Computed values

PBEsol gives Cu$_{5}$Sn (C2/m) a volume of 13.0 Å³/atom.

PET-MAD-S 1.6 (machine-learned potential) predicts that ScW$_{5}$ (Cmmm) has a shear modulus (Hill average) of 112.0 GPa, a Young's modulus (Hill average) of 284.4 GPa, a Poisson's ratio (Hill average) of 0.269, a longitudinal speed of sound in a polycrystal of 4.678 km/s, a transverse speed of sound in a polycrystal of 2.629 km/s and an elastic Debye temperature of 342.4 K.

PBEsol+D3 gives GaAl$_{2}$As$_{3}$ (P3m1) (biaxial ε$_{∥}$ = +0.8%, (11-20) plane) a computed band gap of 1.12 eV.

SevenNet-0 (machine-learned potential) gives AlBiO$_{3}$ (C2/m) (biaxial ε$_{∥}$ = +2%, (001) plane) a volume of 12.8 Å³/atom.

PET-MAD-S 1.6 (machine-learned potential) predicts that MgCO$_{3}$ (P321) (uniaxially strained by +2% along [0001]) has an energy relative to the unstrained cell of 1.702 meV/atom and a uniaxial stress, positive in tension of 2.893 GPa.

LDA predicts that Ca2LaCu (P4mm) has a volume of 28.8 Å³/atom.

r2SCAN predicts that NbOCl$_{2}$Br (C2/m) has a mean electron mass of 1.20 m_e.

MACE-MPA-0 (machine-learned potential) predicts that TiZrMoSi$_{6}$ (P2) has a lowest optical phonon at the zone centre (negative if imaginary) of 148.1 cm⁻¹.

vdW-DF3-opt2 gives Sr2SBr2 (R-3m) a volume of 32.2 Å³/atom.

PBEsol predicts that Ta$_{2}$FeCoNi$_{4}$ (Cmmm) has a volume of 11.9 Å³/atom.

HSE12+SOC gives LuTaS4 (C2/c) (+1.5% uniaxial strain along [001], other dimensions held) (remark: without LO-TO splitting) a top optical phonon of 443 cm-1.

rev-vdW-DF2 gives KCuC$_{2}$ (P4/mmm) a volume of 22.2 Å³/atom. In the lab, KCuC2 (P42/mmc) shows a volume of 22.92 Å³/atom (diffraction).